First-principles data

VIr3 [P63/mmc, No. 194] was studied in r2SCAN, where its c33 equals 694.7 GPa, its c44 equals 168.0 GPa, its VRH Poisson's ratio equals 0.255, its polycrystalline P-wave velocity equals 5.735 km/s, its S-wave velocity of the polycrystalline material equals 3.287 km/s and its θD from the mean sound velocity equals 453.5 K.
Within PBEsol, Zr3NbPd2 [P4/mmm, No. 123] is found to have a c33 of 165.1 GPa, a c44 of 43.28 GPa, a VRH Poisson's ratio of 0.402, a polycrystalline P-wave velocity of 4.592 km/s, a S-wave velocity of the polycrystalline material of 1.863 km/s and a θD from the mean sound velocity of 237.4 K.
Y2NiZnO6 [R-3, No. 148] was studied in PBEsol, where its c33 equals 234.6 GPa, its c44 equals 37.34 GPa, its VRH Poisson's ratio equals 0.360, its polycrystalline P-wave velocity equals 6.043 km/s, its S-wave velocity of the polycrystalline material equals 2.830 km/s and its θD from the mean sound velocity equals 431.9 K.
Ba3SrPt3 [R-3, No. 148] was studied in PBEsol, where its c33 equals 62.87 GPa, its c44 equals 14.15 GPa, its VRH Poisson's ratio equals 0.318, its polycrystalline P-wave velocity equals 2.627 km/s, its S-wave velocity of the polycrystalline material equals 1.359 km/s and its θD from the mean sound velocity equals 142.1 K.
NbRhPtPd [I-4m2, No. 119] was studied in PBEsol, where its c33 equals 384.4 GPa, its c44 equals 147.9 GPa and its VRH Poisson's ratio equals 0.308.
LiSn3BiTe5 [R3m] was studied in PBEsol, where its c33 equals 52.71 GPa, its c44 equals 25.16 GPa, its VRH Poisson's ratio equals 0.265, its polycrystalline P-wave velocity equals 3.164 km/s, its S-wave velocity of the polycrystalline material equals 1.789 km/s and its θD from the mean sound velocity equals 190.0 K.
WSi4C5 [R3m] was studied in GFN1-xTB (tight binding), where its c33 equals 411.9 GPa, its c44 equals 90.37 GPa and its VRH Poisson's ratio equals 0.267.
Within PBEsol, Ca2PtAl3 [R-3m, No. 166] is found to have a c33 of 166.0 GPa, a c44 of 53.26 GPa and a VRH Poisson's ratio of 0.232.
TaNb2CrN2 [P4/nmm, No. 129] was studied in PBEsol, where its c33 equals 447.0 GPa, its c44 equals 101.7 GPa, its VRH Poisson's ratio equals 0.311, its polycrystalline P-wave velocity equals 6.616 km/s, its S-wave velocity of the polycrystalline material equals 3.462 km/s and its θD from the mean sound velocity equals 504.5 K.
Within PBEsol, MoGeSi [P4/nmm, No. 129] is found to have a c33 of 414.4 GPa, a c44 of 141.9 GPa, a VRH Poisson's ratio of 0.203, a polycrystalline P-wave velocity of 7.116 km/s, a S-wave velocity of the polycrystalline material of 4.344 km/s and a θD from the mean sound velocity of 581.9 K.
Within PBEsol, LaIrAl [P-62m, No. 189] is found to have a c33 of 179.1 GPa, a c44 of 48.43 GPa, a VRH Poisson's ratio of 0.355, a polycrystalline P-wave velocity of 4.043 km/s, a S-wave velocity of the polycrystalline material of 1.919 km/s and a θD from the mean sound velocity of 235.6 K.
Within PBEsol, Ti2V3Fe [R-3m, No. 166] is found to have a c33 of 273.9 GPa, a c44 of 71.79 GPa and a VRH Poisson's ratio of 0.345.
ZrNi3Zn2 [P-3m1, No. 164] was studied in PBEsol, where its c33 equals 222.3 GPa, its c44 equals 24.55 GPa, its VRH Poisson's ratio equals 0.430, its polycrystalline P-wave velocity equals 4.777 km/s, its S-wave velocity of the polycrystalline material equals 1.679 km/s and its θD from the mean sound velocity equals 241.9 K.
Within HSE06, Ru4IrNi2 [P3m1, No. 156] is found to have a c33 of 579.9 GPa, a c44 of 104.1 GPa and a VRH Poisson's ratio of 0.303.
HfZrCS [R3m] was studied in PBEsol, where its c33 equals 350.2 GPa, its c44 equals 154.6 GPa, its VRH Poisson's ratio equals 0.211, its polycrystalline P-wave velocity equals 6.398 km/s, its S-wave velocity of the polycrystalline material equals 3.873 km/s and its θD from the mean sound velocity equals 519.8 K.
Within PBEsol, Hf2Mn3Ga [P63/mmc, No. 194] is found to have a c33 of 353.4 GPa, a c44 of 83.92 GPa, a VRH Poisson's ratio of 0.298, a polycrystalline P-wave velocity of 5.221 km/s, a S-wave velocity of the polycrystalline material of 2.800 km/s and a θD from the mean sound velocity of 385.6 K.
Ca2LaZn2Ga2 [R-3m, No. 166] was studied in PBEsol, where its c33 equals 22.43 GPa, its c44 equals 28.49 GPa, its VRH Poisson's ratio equals 0.163, its polycrystalline P-wave velocity equals 3.796 km/s, its S-wave velocity of the polycrystalline material equals 2.409 km/s and its θD from the mean sound velocity equals 269.8 K.
LaPtAlSi2 [I4mm] was studied in PBEsol, where its c33 equals 203.4 GPa, its c44 equals 66.53 GPa, its VRH Poisson's ratio equals 0.297, its polycrystalline P-wave velocity equals 5.076 km/s, its S-wave velocity of the polycrystalline material equals 2.729 km/s and its θD from the mean sound velocity equals 341.9 K.
Within PBEsol, Rh8Pd [I4/mmm, No. 139] is found to have a c33 of 441.1 GPa, a c44 of 189.1 GPa, a VRH Poisson's ratio of 0.268, a polycrystalline P-wave velocity of 6.248 km/s, a S-wave velocity of the polycrystalline material of 3.518 km/s and a θD from the mean sound velocity of 487.9 K.
Within PBEsol, FeCu2Al4 [I4/mmm, No. 139] is found to have a c33 of 223.3 GPa, a c44 of 88.22 GPa and a VRH Poisson's ratio of 0.257.
SrSi2 [P-3m1, No. 164] was studied in r2SCAN, where its c33 equals 85.25 GPa, its c44 equals 47.35 GPa, its VRH Poisson's ratio equals 0.217, its polycrystalline P-wave velocity equals 5.919 km/s, its S-wave velocity of the polycrystalline material equals 3.559 km/s and its θD from the mean sound velocity equals 409.4 K. Experimentally, SrSi2 (P4332) has a Debye temperature of 380 K (polycrystal, from elastic constants, quoted from Hashimoto et al.).
Ca3WN3 [P63/m, No. 176] was studied in r2SCAN, where its c33 equals 137.7 GPa, its c44 equals 46.01 GPa, its VRH Poisson's ratio equals 0.274, its polycrystalline P-wave velocity equals 4.820 km/s, its S-wave velocity of the polycrystalline material equals 2.689 km/s and its θD from the mean sound velocity equals 341.8 K.
Within PBEsol, Ti3WCo2 [P4/mmm, No. 123] is found to have a c33 of 312.6 GPa, a c44 of 60.92 GPa, a VRH Poisson's ratio of 0.364, a polycrystalline P-wave velocity of 5.506 km/s, a S-wave velocity of the polycrystalline material of 2.549 km/s and a θD from the mean sound velocity of 357.6 K.
Within PBEsol, Ta2Pt [I4/mcm, No. 140] is found to have a c33 of 516.1 GPa, a c44 of 114.0 GPa, a VRH Poisson's ratio of 0.310, a polycrystalline P-wave velocity of 4.738 km/s, a S-wave velocity of the polycrystalline material of 2.486 km/s and a θD from the mean sound velocity of 320.1 K.
Within PBEsol, Y2CuAl3 [P3m1, No. 156] is found to have a c33 of 99.67 GPa, a c44 of 71.82 GPa, a VRH Poisson's ratio of 0.220, a polycrystalline P-wave velocity of 5.848 km/s, a S-wave velocity of the polycrystalline material of 3.505 km/s and a θD from the mean sound velocity of 425.0 K.
Within HSE06, wurtzite AlAs [P63mc, No. 186] is found to have a c33 of 158.1 GPa, a c44 of 35.57 GPa, a VRH Poisson's ratio of 0.261, a polycrystalline P-wave velocity of 6.008 km/s, a S-wave velocity of the polycrystalline material of 3.417 km/s and a θD from the mean sound velocity of 398.0 K. As measured, AlAs (F-43m) has a longitudinal speed of sound of 5.7 km/s (approximate, derived from GaAs/AlAs superlattice line frequencies with elastic model, along growth axis, Raman folded acoustic phonons). As measured, AlAs (sphalerite, F-43m) has a Debye temperature of 417 K. As measured, AlAs (zincblende, F-43m) has a Poisson's ratio of 0.3.
Ag2Cu7 [P-31m] was studied in PBEsol, where its c33 equals 250.5 GPa, its c44 equals 45.96 GPa, its VRH Poisson's ratio equals 0.357, its polycrystalline P-wave velocity equals 4.735 km/s, its S-wave velocity of the polycrystalline material equals 2.234 km/s and its θD from the mean sound velocity equals 321.4 K.
Within PBEsol, CaFeCoC2 [I-4m2] is found to have a c33 of 185.6 GPa, a c44 of 42.14 GPa and a VRH Poisson's ratio of 0.252.
La5ZnPb3 [P63/mcm, No. 193] was studied in HSE06, where its c33 equals 61.60 GPa, its c44 equals 23.72 GPa, its VRH Poisson's ratio equals 0.292, its polycrystalline P-wave velocity equals 3.216 km/s, its S-wave velocity of the polycrystalline material equals 1.743 km/s and its θD from the mean sound velocity equals 181.7 K.
ordered Sr0.25Ca0.75Mg [P4/mmm, No. 123] was studied in PBEsol, where its c33 equals 34.05 GPa, its c44 equals 23.91 GPa and its VRH Poisson's ratio equals 0.255.
Ir4Cu [I4/m, No. 87] was studied in PBEsol, where its c33 equals 524.7 GPa, its c44 equals 212.2 GPa and its VRH Poisson's ratio equals 0.278.
Hf3Co2NiSi3 [P3m1, No. 156] was studied in PBEsol, where its c33 equals 212.1 GPa, its c44 equals 89.22 GPa, its VRH Poisson's ratio equals 0.307, its polycrystalline P-wave velocity equals 5.148 km/s, its S-wave velocity of the polycrystalline material equals 2.719 km/s and its θD from the mean sound velocity equals 359.7 K.